{"compound": "rhombohedral tin diselenide", "space_group": "R-3m", "method": "r2SCAN+rVV10", "volume [Å³ per atom]": 26.8, "lab value": "SnSe2 (P-3m1): volume = 25.64 Å³/atom (diffraction)"}
{"compound": "triclinic Cs2Ta(O2)F5", "space_group": "P1", "method": "r2SCAN+rVV10", "volume [Å³ per atom]": 18.1}
{"compound": "monoclinic Li9Sm3Tl4", "space_group": "C2", "method": "r²SCAN", "volume [Å³ per atom]": 21.5}
{"compound": "lambda-Ta2O5", "space_group": "Pbam", "method": "r²SCAN", "volume [Å³ per atom]": 12.3, "lab value": "Ta2O5 (Pmmm): volume = 12.73 Å³/atom (diffraction)"}
{"compound": "rhombohedral lead zinc tungstate", "space_group": "R3", "method": "HSE", "volume [Å³ per atom]": 13.3}
{"compound": "triclinic ScSi2O5(OH)", "space_group": "P-1", "method": "r2SCAN+rVV10", "volume [Å³ per atom]": 11.6}
{"compound": "orthorhombic Cr4BeB3", "space_group": "Imm2", "system": "no spin", "method": "GGA-PBE", "volume [Å³ per atom]": 8.6}
{"compound": "YCuAs2", "space_group": "P4/nmm", "system": "no spin", "method": "r²SCAN", "volume [Å³ per atom]": 18.7, "lab value": "YCuAs2 (P4/nmm): volume = 18.67 Å³/atom (293 K, diffraction)"}
{"compound": "filled skutterudite YRu4P12", "method": "r2SCAN+rVV10", "volume [Å³ per atom]": 15.3}
{"compound": "trigonal BaAlPbH", "space_group": "P3m1", "method": "HSE", "volume [Å³ per atom]": 25.0}
{"compound": "RbAgF3", "space_group": "Pm-3m", "method": "r²SCAN", "volume [Å³ per atom]": 16.5, "lab value": "RbAgF3 (I4/mcm): volume = 16.94 Å³/atom (diffraction)"}
{"compound": "cubic Li2PtBi", "space_group": "F-43m", "method": "r²SCAN", "volume [Å³ per atom]": 17.2}